DFT results

[MACE-MPA-0 (machine-learned potential)] rhombohedral WCo4NiSi9 in R3m, no. 160, uniaxially strained by -1.2% along [1-100]: E(ε) − E(0) = 1.094 meV per atom, stress along the uniaxial loading direction (positive for tension) = -2.199 GPa
[HISS] ZnCrSi4O10 in P4/ncc: volume per atom = 12.0 Å^3/atom
[r²SCAN] tetragonal ordered Hg0.4Zn0.6Te in I-4m2, no. 119, ε_biax = +3% in the (001) plane: volume per atom = 31.9 Å^3/atom
[HSE06] orthorhombic KTlCdSnS4 in I222, no. 23: formation energy = -0.71 eV atom⁻¹
[SOGGA] monoclinic ordered ZnTe0.375Se0.625 in Cm, no. 8: calculated Eg = 0.87 eV
[LDA] C4H8I4Sn in P-421c, at 1.5 GPa: volume per atom = 15.6 Å^3/atom; vs expt.: C4H8I4Sn (P-421c) at ambient pressure: volume = 19.25 Å³/atom (298 K, diffraction)
[vdW-DF-cx] double perovskite La2ZnPtO6 (remark: doubtful: it includes the strain energy of another functional's geometry): formation energy = -2.43 eV atom⁻¹
[HISS] BaMgZn2 in R3m: N(E) within ~0.2 eV of EF = 0.521 states/eV per atom, mean carrier speed at the Fermi energy = 5.102 10⁵ m/s
[r²SCAN] monoclinic Mg3CdPbSeTe4 in Cm, no. 8: me* = 0.54 m_e
[SCC-DFTB+LJ (tight binding)] C26H16O2 in P21/c, at 0.5 GPa: calculated Eg = 2.47 eV
[TPSSh] orthorhombic strontium peroxide (SrO2) in Pnma, no. 62, ε_biax = -0.8% in the (001) plane: calculated Eg = 4.03 eV
[PET-MAD-S 1.6 (machine-learned potential)] trigonal Zn6Se5Te in P-3m1, no. 164: volume per atom = 19.5 Å^3/atom
[r2SCAN+rVV10] monoclinic H2MnO2 in C2/m, no. 12: highest spin moment of any atom = 4.555 μ_B; vs expt.: H2MnO2 (trigonal, P-3m1): ordered moment = 4.9 μB (for Mn, 4.2 K)
[rVV10] C2H4As4 in Cc: volume per atom = 16.0 Å^3/atom
[r²SCAN] trigonal Ag2CeN2 in P-3m1, no. 164, ε_biax = +2.4% in the (0001) plane: strain component in the direction normal to (0001) = -3.439 %
[MACE-MPA-0 (machine-learned potential)] trigonal La2Ga2ZnCd in P-3m1, no. 164: bulk modulus B0 = 50 GPa